First-principles data

In2GaTeSe2 [Cm], 2D sheet, layer count 1 | SG4 (remark: doubtful) | electron affinity 3.98 eV
Y8CN3 [R-3m], La-for-Y substitution (next to 3 N), on 1 of 32 sublattice sites | r²SCAN+SOC | density of states within about 0.4 eV of the Fermi level 0.700 states/eV per atom
Ca3Zn [Pnma] | PBEsol (remark: without LO-TO splitting) | highest zone-center phonon frequency 176 cm⁻¹
TaSi2 [P3112], Rh-for-Si substitution, on 1 of 18 sublattice sites | r²SCAN+SOC (remark: doubtful: it includes the strain energy of another functional's geometry) | substitution energy 0.84 eV
Ta2Pd [P4/nmm], (001) surface, 9.3 Å film | MS1 | work function 4.22 eV
NiSe2 [P-3m1], 2D sheet, layer count 1 | r2SCAN | ionization potential 5.14 eV
ordered Hg0.75Zn0.25S0.5Se0.5 [Pmm2], neutral Se vacancy, 32-site supercell, all Δμ = 0 relative to the elemental phases | HSE06 (remark: doubtful: it includes the strain energy of another functional's geometry) | formation energy 1.61 eV
permingeatite (Cu3SbSe4), Ir-for-Sb substitution, on 1 of 4 sublattice sites | LDA (remark: doubtful: it includes the strain energy of another functional's geometry) | substitution energy 1.58 eV
Y6NiSiGe [P-6] | HSE06 | formation energy -0.51 eV per atom
GdTaO4 [P2/c] | HSE06 | largest spin moment on one atom 6.843 μB
BiInS3(001) surface [Pnma], t_film = 6.5 Å | HSE06 | theoretical smallest direct gap 2.914 eV [expt.: BiInS3 (Pnma): band gap 1.3 eV (film, 500 nm, optical absorption)]
YbCo2 [Fd-3m], neutral Co vacancy, Co-rich limit, 24-atom supercell | r2SCAN (remark: doubtful: it includes the strain energy of another functional's geometry) | formation energy 1.57 eV